First-principles data

According to GLLB-SC, rhombohedral B2CS (R3m) has a calculated energy band gap of 1.77 eV.
According to DFT (LDA), orthorhombic InAl2N3 (Immm) (remark: doubtful) has a hole eff. mass (directional harmonic avg.) of 0.682 m_e.
According to DFT-PBE, tetragonal Ba2Mn3As2O2 (I-4m2) (-2% uniaxial strain along [110]) has a mean density of states in a window of roughly ±0.2 eV centred on EF of 0.394 states/eV per atom and a largest local magnetic moment (spin contribution) of 3.652 μB.
According to SevenNet-l3i5 (machine-learned potential), Mn2CoPd (P4/mmm) has a stiffness matrix element C44 of 85.33 GPa, a ν (Hill average) of 0.332, an aggregate compressional wave velocity VP of 5.388 km s⁻¹, a polycrystalline shear wave velocity of 2.700 km s⁻¹ and a θD from the mean sound velocity of 378.6 K.
At the DFT-PBEsol level, hexagonal Cs6CuAgO2 (P-6m2) (-1.5% biaxial strain in the (0001) plane, other dimensions held) (remark: doubtful) shows a hole eff. mass (directional harmonic avg.) of 1.089 m_e.
According to DFT-PBEsol, MgZn5O6 (P3m1) (-1.5% uniaxial strain along [1-100]) has a mean transverse strain ε_trans of 0.545 %.
According to HSE06@PBE, monoclinic Ba2BiTaO6 has a calculated energy band gap of 3.72 eV. Experiment gives Ba2BiTaO6 (R-3) a band gap of 3.2 eV (film, 40 nm, optical absorption).
According to DFT-PBEsol, BaAl2SnO6 (R32) has a formation energy of -2.44 eV/atom.
According to DFT-PBE, Na2HCl (R-3m) (+0.5% biaxial strain in the (10-10) plane) has an ε⊥ (normal to the (10-10) plane) of -0.381 %.
According to DFT-PBEsol, Hf3ZrO8 (Amm2) (remark: doubtful) has a hole eff. mass (directional harmonic avg.) of 1.337 m_e.
According to vdW-DF-cx, monoclinic CoPd (C2/m) has a net magnetization of 1.09 μB per atom. As measured, CoPd (alloy, Fm-3m) has a saturation moment per atom of 1.165 μB (magnetic induction).
At the SevenNet-l3i5 (machine-learned potential) level, tetragonal MnFeCo3Ni3 (P4mm) shows a bulk modulus K of 131 GPa.
According to DFT-r2SCAN, tetragonal Sn2CGe (P-4m2) has a lowest zone-center optical phonon frequency (negative if imaginary) of 77.89 cm⁻¹.
According to DFT-PBE, hexagonal Ir11Ni (P-6m2) (-1.2% uniaxial strain along [1-100]) (remark: doubtful) has an E_strain of 3.168 meV atom⁻¹.
According to rev-vdW-DF2, AlB3N4 (Pm) (+2% uniaxial strain along [100]) (remark: doubtful) has an electron band mass of 0.77 m_e.
At the r2SCAN+rVV10 level, tetragonal SnWO5 (I4mm) shows a calculated Eg (direct) of 2.825 eV.